Q: What does DFT (PBE) give for HfMoNi (Imma) (-1.5% biaxial strain in the (001) plane)?
A: The DOS within ~0.2 eV of EF is 1.000 states/eV per atom.

Task: estimate the r2SCAN meta-GGA result for LuOs3B2 (P6/mmm) (-1.6% equibiaxial strain in (10-10)).
Answer: DOS within ~0.2 eV of EF 0.497 states/eV per atom, E_strained − E_unstrained 9.924 meV per atom and average in-plane normal stress (+ tensile, − compressive) -7.615 GPa

Task: estimate the revPBE result for a sheet of NbSn3S4Se4.
Answer: DOS within ~0.2 eV of EF 0.174 states/eV per atom

Q: What does DFT-LDA give for PbSn (F222)?
A: The DOS within ~0.2 eV of EF is 0.525 states/eV per atom.

Q: What does PW91 give for NiAs-type TiS (+1.5% equibiaxial strain in (0001))?
A: The DOS within ~0.2 eV of EF is 0.650 states/eV per atom and the avg. Fermi velocity vF is 2.781 10⁵ m/s.

Task: estimate the AM05 result for HfZrTiN3 (Imm2) (+0.75% strain applied along the [100] axis).
Answer: DOS within ~0.2 eV of EF 0.376 states/eV per atom

Task: estimate the DFT (PBE) result for SnAs2S2Te2 (I-4m2) (at the lattice parameters of SnSb2S2Te2) (remark: doubtful).
Answer: DOS within ~0.2 eV of EF 0.628 states/eV per atom

Task: estimate the AM05 result for Co3Ni3Cd2N2 (Pmmm).
Answer: DOS within ~0.2 eV of EF 0.884 states/eV per atom, degree of spin polarisation around EF -31.64 % and highest spin magnetic moment among all atomic sites 0.915 μB

Q: What does TPSS give for Pt2SiGe (Pmc21) (+0.75% uniaxial strain along [100])?
A: The DOS within ~0.2 eV of EF is 0.243 states/eV per atom.

Q: What does r2SCAN meta-GGA give for CrPAs (C2/m)?
A: The DOS within ~0.2 eV of EF is 0.204 states/eV per atom.

Task: estimate the DFT (PBEsol) result for AlB2-type CrB2 (P = 8 GPa).
Answer: DOS within ~0.2 eV of EF 0.765 states/eV per atom, avg. Fermi velocity vF 2.815 10⁵ m/s, degree of spin polarisation around EF 50.97 % and highest spin magnetic moment among all atomic sites 0.771 μB
In the lab, CrB2 (P6/mmm) shows an ordered moment of 0.5 μB (for Cr, in a cycloidal order, by neutron scattering, on a very thin sample).

Task: estimate the DFT (PBEsol) result for WAlN2 (P3m1).
Answer: DOS within ~0.2 eV of EF 0.679 states/eV per atom and avg. Fermi velocity vF 2.406 10⁵ m/s